Simulation summary

According to HSE06, monoclinic BaHBrCl in Pm ((001) in-plane biaxial strain of +1%, no out-of-plane cell relaxation) has a computed Eg^dir of 6.266 eV.
At the HSE12s level, trigonal Pt3Ag2Cu in P-3m1 (uniaxially strained by +2% along [11-20]) shows a computed band gap of 0.00 eV.
At the LDA level, rhombohedral Rb2K2CdP2 in R-3m shows a computed Eg^dir of 0.750 eV.
According to r2SCAN, tetragonal Ga4BAs5 in I-4m2 (uniaxially strained by +1% along [100]) has a volume of 20.9 Å3/atom.
At the r2SCAN level, tetragonal ordered Hf0.5Zr1.5Cu in P4mm (remark: without LO-TO splitting) shows a highest Γ-point phonon frequency of 212 cm⁻¹.
At the r2SCAN level, cubic ordered Sr0.25Ca0.75O in Pm-3m shows a computed Eg^dir of 3.901 eV.
At the HSE06 level, orthorhombic TaRh5 in Cmmm shows a computed band gap of 0.00 eV.
According to PET-MAD-S 1.6 (machine-learned potential), rhombohedral PdSnF6 in R-3 (biaxial ε∥ = +1.5%, (0001) plane) has a lowest zone-center optical phonon frequency (negative if imaginary) of -67.95 cm⁻¹.
At the SevenNet-0+D3(BJ) (machine-learned potential) level, monoclinic In3Ga3SSe5 in Cm (biaxial ε∥ = +0.5%, (001) plane) shows a lowest zone-center optical phonon frequency (negative if imaginary) of 34.49 cm⁻¹.
According to HSE06, rhombohedral BAl4AsSb4 in R3m has a lowest zone-center optical phonon frequency (negative if imaginary) of 40.20 cm⁻¹.
According to rVV10, cubic K2YO6I in Fm-3m (biaxial ε∥ = +3%, (001) plane) has a volume of 15.1 Å3/atom.
At the MACE-MPA-0 (machine-learned potential) level, rhombohedral In2BAl2N5 in R3m shows a formation enthalpy of -0.45 eV atom⁻¹.
According to HSE06, tetragonal NbWC in P4/nmm (remark: doubtful: it includes the strain energy of another functional's geometry) has a formation enthalpy of -0.42 eV atom⁻¹.
According to r2SCAN, PbCdSn2Te4 in P2/m (-2.4% uniaxial strain along [001]) has an E_strained − E_unstrained of 2.795 meV atom⁻¹ and a σ_uniaxial (tensile > 0) of -1.147 GPa.
According to MACE-MPA-0+D3(BJ) (machine-learned potential), LaY2Cu3O6 in C2/m has a K0 of 120 GPa.
According to HSE06, Li2TlAsSe4 in I-42m has a computed Eg^dir of 1.770 eV.
At the r2SCAN level, CdMgSSe in P3m1 shows a lowest zone-center optical phonon frequency (negative if imaginary) of 25.85 cm⁻¹, an average electronic part of the relative permittivity of 4.839 and a mean long-wavelength refractive index of 2.200.
According to HSE06, rhombohedral RaPtBr6 in R-3m (remark: doubtful) has a CBM effective mass of 0.42 m_e.
According to HSE06, In2AlSb3 in Cmc21 has a computed band gap of 0.91 eV.
At the r²SCAN+SOC level, HfNi2Si2 in I4/mmm (on the lattice of TiNi2Si2) shows a DOS within ~0.2 eV of EF of 0.584 states/eV per atom.
According to HISS+SOC, orthorhombic YC2 in Fmmm has a DOS within ~0.4 eV of EF of 0.219 states/eV per atom.
At the rVV10 level, tetragonal FePt3 in P4/mmm shows a net magnetization of 0.00 μB per atom. In experiments on Fe0.25Pt0.75 (alloy, Fm-3m), the saturation moment per atom is 0.94 μB (4.2 K, magnetization).
According to sX-LDA, tetragonal SiS2 in I-42d has a computed band gap of 3.73 eV.
According to LDA, tetragonal Zr3Au2Cd in P4/mmm has a volume of 18.9 Å3/atom.
According to GAM, orthorhombic ScAsO4 in Pbcn (remark: doubtful: it includes the strain energy of another functional's geometry) has a formation enthalpy of -1.91 eV atom⁻¹.
According to r2SCAN, 3R-AgAlO2 has a Hill-averaged shear modulus GH of 64.42 GPa, an E_Hill of 172.2 GPa, a c11 of 321.6 GPa, a c12 of 90.67 GPa, a c13 of 66.88 GPa and a c33 of 510.2 GPa.
According to r²SCAN+D3(BJ), orthorhombic Al2STe2 in Imm2 has a computed band gap of 2.83 eV.
According to PBEsol, NaCl-type SnSe has a calculated density of 6.228 g cm⁻³, a mean nearest-neighbor separation of 2.976 angstrom, a unit-cell parameter a of 5.952 angstrom and a mean distance between the tin site and the 6 closest atoms of 2.976 angstrom. Experiment gives it a = 6.02 Å (cF8). Experiment gives SnSe (orthorhombic distorted rock salt, Pnma) a density of 6.18 g/cm³ (300 K).
At the SCAN+rVV10 level, hexagonal Ni3Sn shows a DOS within ~0.2 eV of EF of 0.606 states/eV per atom.
According to HSE06, tetragonal MgLaCoAl2 in P4/mmm has a DOS within ~0.2 eV of EF of 0.237 states/eV per atom.
At the r²SCAN+D3(BJ)-ATM level, Mg2Cu3P in R-3m shows a DOS within ~0.2 eV of EF of 0.240 states/eV per atom.
At the PBEsol level, tetragonal Ba3BeN2O in P4/mmm (remark: doubtful: two programs disagree under PBEsol) shows a lowest zone-center optical phonon frequency (negative if imaginary) of -25.39 cm⁻¹.